{"formula": "zirconium chromium nitride (Zr2CrN3)", "sg": "Immm, no. 71", "xc": "DFT (LDA)", "remark": "doubtful: it includes the strain energy of another functional's geometry", "formation enthalpy [eV/atom]": -1.69}
{"formula": "As3In8PSb4", "sg": "Pmm2, no. 25", "xc": "DFT (LDA)", "formation enthalpy [eV/atom]": -0.12}
{"formula": "AgNbS2Se", "sg": "Cmc21, no. 36", "xc": "PET-OMAD-S (machine-learned potential)", "formation enthalpy [eV/atom]": -0.68}
{"formula": "Au2Br8Cl4Cu2K3Rb", "sg": "P-4m2, no. 115", "xc": "MACE-MPA-0+D3(BJ) (machine-learned potential)", "formation enthalpy [eV/atom]": -1.14}
{"formula": "Bi2Gd2O3S3", "sg": "Cm, no. 8", "xc": "DFT-r2SCAN", "remark": "doubtful: it includes the strain energy of another functional's geometry", "formation enthalpy [eV/atom]": -1.92}
{"formula": "W-Cr compound WCr2", "sg": "P63/mmc, no. 194", "xc": "r²SCAN+rVV10", "formation enthalpy [eV/atom]": 0.27}
{"formula": "hafnium zirconium carbide (HfZr2C3)", "sg": "I4/mmm, no. 139", "xc": "DFT-PBEsol", "formation enthalpy [eV/atom]": -0.96}
{"formula": "Cs2F4O2W", "sg": "C2/m, no. 12", "xc": "DFT-HSE06", "formation enthalpy [eV/atom]": -2.60}
{"formula": "TiPd3", "sg": "I4/mmm", "xc": "DFT (LDA)", "remark": "doubtful: it includes the strain energy of another functional's geometry", "formation enthalpy [eV/atom]": -0.64, "lab value": "TiPd3 (P63/mmc): formation enthalpy -260 kJ/mol (powder, direct synthesis calorimetry)"}
{"formula": "tantalum titanium vanadium carbide (Ta3TiVC5)", "sg": "I4mm, no. 107", "xc": "r²SCAN+SOC", "remark": "doubtful: it includes the strain energy of another functional's geometry", "formation enthalpy [eV/atom]": -0.78}
{"formula": "Ca2Mg3Pd", "sg": "R-3m", "xc": "WC", "formation enthalpy [eV/atom]": -0.31}
{"formula": "Sr-Mg-Ti-Pt compound SrMgTiPt2", "sg": "I-4m2, no. 119", "xc": "OFR2", "remark": "doubtful: it includes the strain energy of another functional's geometry", "formation enthalpy [eV/atom]": -0.76}
{"formula": "Ba-Rh-Au-Zn compound Ba4Rh2AuZn", "sg": "P-6m2, no. 187", "xc": "r²SCAN+rVV10", "formation enthalpy [eV/atom]": -0.35}
{"formula": "CaFe3O4", "sg": "Pm-3m", "xc": "DFT-HSE06", "remark": "doubtful: it includes the strain energy of another functional's geometry", "formation enthalpy [eV/atom]": -1.78}
{"formula": "Re-Ga compound ReGa3", "sg": "P42/mnm, no. 136", "xc": "BEEF-vdW", "remark": "doubtful: it includes the strain energy of another functional's geometry", "formation enthalpy [eV/atom]": -0.04}
{"formula": "Cr2In4SSe7", "sg": "Cm, no. 8", "xc": "DFT-PBEsol", "formation enthalpy [eV/atom]": -0.46}
{"formula": "calcium niobium bismuth oxide (CaNbBi2O8)", "sg": "Cmmm, no. 65", "xc": "MACE-MPA-0 (machine-learned potential)", "formation enthalpy [eV/atom]": -1.92}
{"formula": "BiLaO2Te", "sg": "I4mm, no. 107", "xc": "r²SCAN+D4", "formation enthalpy [eV/atom]": -2.16}
{"formula": "iridium nickel oxide (IrNiO4)", "sg": "P2/c, no. 13", "xc": "DFT (LDA)", "remark": "doubtful: it includes the strain energy of another functional's geometry", "formation enthalpy [eV/atom]": -1.14}
{"formula": "NdAl2Ge2", "sg": "P-3m1", "xc": "DFT-r2SCAN", "formation enthalpy [eV/atom]": -0.54}
{"formula": "In-Ga-Al compound InGa4Al", "sg": "C2/m, no. 12", "xc": "DFT-r2SCAN", "formation enthalpy [eV/atom]": 0.11}
{"formula": "Ru-Sn compound Ru5Sn7", "sg": "I4mm, no. 107", "xc": "DFT-PBEsol", "formation enthalpy [eV/atom]": -0.12}
{"formula": "M-type gadolinium tantalate", "sg": "C2/c, no. 15", "xc": "DFT-r2SCAN", "formation enthalpy [eV/atom]": -3.51}
{"formula": "Ti-Ta-W compound TiTaW", "sg": "P3m1, no. 156", "xc": "DFT (LDA)", "remark": "doubtful: it includes the strain energy of another functional's geometry", "formation enthalpy [eV/atom]": -0.03}
{"formula": "molybdenum vanadium telluride (MoVTe4)", "sg": "Cm, no. 8", "case": "free-standing 2D crystal, layer number N = 1", "xc": "PET-MAD-S 1.6 (machine-learned potential)", "remark": "doubtful: it includes the strain energy of another functional's geometry", "formation enthalpy [eV/atom]": -0.30}
{"formula": "thallium lead selenide (Tl2Pb2Se3)", "sg": "C2/m, no. 12", "xc": "GAM", "remark": "doubtful: it includes the strain energy of another functional's geometry", "formation enthalpy [eV/atom]": -0.35}
{"formula": "Co-Ni-Cu compound Co5Ni4Cu3", "sg": "Cm, no. 8", "xc": "DFT-r2SCAN", "formation enthalpy [eV/atom]": 0.07}
{"formula": "titanium aluminum cadmium phosphide (Ti12AlCd3P2)", "sg": "P-6, no. 174", "xc": "PET-OMat-S (machine-learned potential)", "formation enthalpy [eV/atom]": -0.36}
{"formula": "lanthanum zirconium titanium silicide (La4Zr3TiSi4)", "sg": "I-42m, no. 121", "xc": "SCAN+rVV10", "formation enthalpy [eV/atom]": -0.62}
{"formula": "silver technetium iodide (Ag2TcI6)", "sg": "R-3, no. 148", "case": "free-standing 2D crystal, layer number N = 1", "xc": "r²SCAN+rVV10", "formation enthalpy [eV/atom]": -0.32}
{"formula": "MgLaSc2Pd4", "sg": "R-3m", "xc": "PET-OMAD-S (machine-learned potential)", "formation enthalpy [eV/atom]": -0.79}
{"formula": "yttrium germanide (Y2Ge3)", "sg": "Immm, no. 71", "xc": "PET-OMat-S (machine-learned potential)", "formation enthalpy [eV/atom]": -0.76}